First-principles data

crystal; space group; system; method; remark; result; measured
kyawthuite (BiSbO4); C2/c; +2% (001) biaxial strain, out-of-plane dimension fixed; HSE06@PBE; doubtful: the k-points may have missed a band edge, or a crossing of bands; theoretical direct band gap 4.050 eV; -
RuRhAl2; Pm; -; DFT (PBE); -; V/N 13.6 Å³/atom; -
NaYAsBr; R3m; +2% (0001) biaxial strain, out-of-plane dimension fixed; PET-OMAD-S (machine-learned potential); -; frequency of the lowest Γ-point optical mode (negative values denote imaginary frequencies) 67.23 cm^-1; -
2H-WS2; -; -; DFT (LDA); -; "elastic constant C33 77.53 GPa; elastic constant C44 28.66 GPa; Poisson's ratio (Voigt–Reuss–Hill average) 0.195"; -
CdSiO3; R32; on the lattice of ZnSiO3; DFT (PBE); -; harmonic mean of the directional hole effective masses 1.173 m₀; -
pyrite-type PdS2; -; -; PET-MAD-S 1.6 (machine-learned potential); without LO-TO splitting; highest optical phonon frequency at Γ 470 cm^-1; PdS2 (Pbca): highest zone-centre phonon 482 cm⁻¹ (film, 10 nm, polarized Raman)
Sn2ZnO3; C2/m; -; DFT (PBEsol); -; theoretical direct band gap 1.654 eV; -
TiTaAl4; Imma; -; DFT (PBEsol); -; "unit-cell edge length a 3.929 Å; unit-cell parameter b 3.933 Å; c-axis lattice parameter 24.36 Å; density 5.940 g/cm³; mean NN distance 2.709 Å; shortest center-to-vertex distance in the Al coordination polyhedron 2.702 Å"; -
SnHfSiO6; P2; -; DFT (PBE); doubtful; harmonic mean of the directional hole effective masses 2.977 m₀; -
RbGeBr3; Pm-3m; at 2 GPa; DFT (LDA); doubtful; "G_Hill 17.92 GPa; Young's modulus E in the Hill approximation 46.62 GPa; elastic constant C11 88.96 GPa; elastic constant C12 14.06 GPa; elastic constant C44 10.39 GPa; Poisson's ratio (Voigt–Reuss–Hill average) 0.301"; -
MgCd2Zn3O6; P3m1; -; DFT (PBE); -; heat of formation -1.46 eV per atom; -
YPtBi; P42/mmc; -; SevenNet-0 (machine-learned potential); -; V/N 26.2 Å³/atom; -
La2FeCoSi2; P-4m2; -; DFT (PBE); doubtful: it includes the strain energy of another functional's geometry; heat of formation -0.64 eV per atom; -
AlTa; P3m1; -; DFT (PBEsol); -; theoretical bandgap energy 0.00 eV; AlTa (phase not stated): band gap 0 eV (metallic, no gap)
WMo2; P-3m1; +0.5% biaxial strain in the (0001) plane; DFT (PBEsol); without LO-TO splitting; highest optical phonon frequency at Γ 237 cm^-1; -
KY3S3TeSe; P-6; -; DFT (r2SCAN); -; theoretical bandgap energy 1.39 eV; -